DFT results

| Formula | Space group | Case | Method | Calculated band gap [eV] | experiment |
|---|---|---|---|---|---|
| antifluorite Na2Te | - | - | GW (G0W0 from PBE) | 3.40 | - |
| columbite TiO2 | - | -2% axial strain in the [010] direction | HSE06 | 4.06 | TiO2 (Pbcn): band gap 3.18 eV (powder, nanostructure, valence-loss EELS and UV-VIS diffuse reflectance) |
| Cd2SSe | Pmn21 | - | HSE06@PBE | 1.58 | - |
| CaIn2Si2 | P4mm | - | PW91 | 0.00 | - |
| Bi2SnPb | R3m | - | HSEsol | 0.00 | - |
| GeSe | - | free-standing 2D crystal, biaxial in-plane strain ε = +1.5% | PW91 | 1.25 | - |
| HgIr4Mn2Ge | R-3m | biaxial ε∥ = +1.5%, (0001) plane | LDA | 0.00 | - |
| HgCdPCl | Pmm2 | biaxial ε∥ = -1.2%, (010) plane | PBE+D3(BJ) | 0.94 | - |
| HfMg2GeO6 | R3 | biaxial ε∥ = +2.25%, (0001) plane | HSE06@PBE | 4.99 | - |
| W3S5Se | - | free-standing 2D crystal | BLYP | 1.77 | - |
| Nb2TiN3 | P-3m1 | with the lattice vectors of HfNb2N3 | PBE | 0.00 | - |
| CdCl2 | R-3m | biaxial ε∥ = +2%, (0001) plane | RPBE+D3 | 3.38 | unstrained CdCl2 (R-3m): band gap 6.4 eV (single crystal, near-normal-incidence reflectance) |